Computed values

Al1 Mo1 Ta1 Ti1 (No. 47) | DFT-PBEsol (remark: doubtful: it relaxed to a cell whose proportions differ from the given one's by over 8%) | lowest optical phonon at the zone centre (negative if imaginary): 131.8 cm⁻¹
Ag2 Ge1 Hg1 S4 (No. 82) | DFT-r2SCAN | volume: 23 Å³ per atom
V7Rh (Im-3m) | MACE-MPA-0 (machine-learned potential) (remark: without LO-TO splitting) | highest zone-center phonon frequency: 279 cm⁻¹
Ge1 Hf4 Si1 (No. 97) | DFT-r2SCAN | resistivity at 300 K: 24 μΩ cm
As1 F4 O4 P3 (No. 1) | HSE06+D3(BJ) (remark: doubtful: it relaxed to a cell whose proportions differ from the given one's by over 8%) | calculated smallest direct gap: 5.343 eV
F6 Na1 Rb2 Rh1 (No. 225) | PET-OMat-S+D3(BJ) (machine-learned potential) (remark: without LO-TO splitting) | highest zone-center phonon frequency: 529 cm⁻¹
Al1 N2 Sc1 (No. 115), P = 4.5 GPa | DFT-PBEsol | change in volume: -2.495 %
Li1 Na1 O4 Si1 Sr1 (No. 82), -1% equibiaxial strain in (001) | DFT-r2SCAN | energy relative to the unstrained cell: 1.153 meV/atom | mean in-plane stress, positive in tension: -1.550 GPa
Co2 O6 Sb1 Sc1 (No. 146) | DFT-r2SCAN (remark: not the ground state) | lowest optical phonon at the zone centre (negative if imaginary): 139.8 cm⁻¹
Cu1 Pt1 Zn1 (No. 107) | HISS | calculated band gap: 0.0 eV
Ba2 Bi2 Mg1 (No. 36) | DFT-r2SCAN (remark: without LO-TO splitting) | highest zone-center phonon frequency: 214 cm⁻¹
Al5 As7 In2 (No. 160) | PET-MAD-S 1.6 (machine-learned potential) | bulk modulus: 64 GPa
WNb (Fd-3m) | HSE12s | volume: 17 Å³ per atom
V3 W5 (No. 229) | DFT-PBEsol | bulk modulus: 281 GPa
Al1 V2 (No. 63) | DFT-HSE06 (remark: without LO-TO splitting) | highest zone-center phonon frequency: 389 cm⁻¹
zinc-blende AlP (F-43m), +2% uniaxial strain along [110] | DFT-r2SCAN | volume: 21 Å³ per atom
NaLi3Sr2S4 (Cm) | DFT-PBEsol | volume: 21 Å³ per atom
Mo2 Nb1 Ta1 (No. 225) | rMS-RPBEl | volume: 17 Å³ per atom
Li5 P1 S1 (No. 123) | DFT-HSE06 | formation energy: -1.0 eV per atom
MoPd4 (I4/m), +1% biaxial strain in the (001) plane | DFT (LDA) | calculated band gap: 0.0 eV
Ba3 Hf2 O7 (No. 139), +0.75% equibiaxial strain in (100) | B3PW91 | calculated band gap: 5.4 eV
Cu1 In1 Mn2 Te4 (No. 121) | DFT-PBEsol | bulk modulus: 46 GPa
titanium nitride bromide (No. 166), in the unit cell of ZrNBr | DD-r²SCANH+SOC | calculated smallest direct gap: 2.511 eV
Ca2 Mg4 S3 Te3 (No. 12) | GAM | hole mass (harmonic mean over directions): 0.454 m_e | energy of mixing from CaMg2S3 and CaMg2Te3 in the P-3m1 structure: 81.14 meV/atom
L10 FePt (P4/mmm) | r²SCAN+rVV10 | volume: 14 Å³ per atom [experiment: volume 13.70 Å³/atom (diffraction)]
VCr2 (Fd-3m) | HISS | lowest optical phonon at the zone centre (negative if imaginary): 205.6 cm⁻¹
LaAg2Ga2 (I4/mmm) | SevenNet-l3i5 (machine-learned potential) (remark: doubtful: it relaxed to a cell whose proportions differ from the given one's by over 8%) | shear modulus (Hill average): 19.74 GPa | Young's modulus (Hill average): 54.25 GPa | elastic constant C11: 87.96 GPa | elastic constant C12: 58.57 GPa | elastic constant C13: 65.82 GPa | elastic constant C33: 93.95 GPa
Ti3Ga (Pm-3n) | MACE-MPA-0 (machine-learned potential) | formation energy: -0.3 eV per atom
Au2 Nb2 V1 (No. 139) | optB88-vdW (remark: doubtful: it includes the strain energy of another functional's geometry) | formation energy: -0.1 eV per atom
Ba1 Cu2 Ge1 Se4 (No. 23) | DFT-HSE06 | mean electron effective mass: 0.38 electron masses
Ir2 La1 Ta2 (No. 139) | DFT-HSE06 | calculated band gap: 0.0 eV
MgCdO2 (I-42d) | DFT-PBEsol (remark: doubtful) | mean electronic relative permittivity: 4.419 | long-wavelength refractive index (mean over directions): 2.102